Computed values

Task: estimate the PBEsol result for ordered Ta0.4Nb0.6N in P-6m2.
Answer: unit-cell parameter a 2.931 Å, lattice parameter c 14.32 Å, mass density 11.08 g/cc, average nearest-neighbor distance 2.213 Å, d_min(Ta–first shell) 2.211 Å and maximum first-shell bond length around tantalum 2.220 Å

Q: What does r2SCAN+rVV10 give for Sr2BiTaO6 in Amm2?
A: The volume is 22.5 Å^3/atom.

Q: What does PBEsol give for CuSi4 in Ccce?
A: The volume is 14.3 Å^3/atom.

Task: estimate the rSCAN result for an atomically thin sheet of Cd2AsCl (remark: doubtful).
Answer: E_vac − E_CBM 4.49 eV

Task: estimate the PBEsol result for ordered Cd0.5Zn0.5S in P3m1 ((10-10) biaxial strain, ε = +2%).
Answer: average electron effective mass 0.13 m_0

Q: What does PBEsol give for Te2MoO9 in P-3m1 (3 GPa)?
A: The calculated lowest direct bandgap is 0.871 eV.

Q: What does HSE06@PBE give for In5Cl9 in R-3c (at 3 GPa)?
A: The calculated E_g is 3.25 eV.

Task: estimate the r2SCAN result for M-yttrium orthotantalate.
Answer: volume 12.3 Å^3/atom
Measurements on YTaO4 (P2/c) find a volume of 12.25 Å³/atom (diffraction).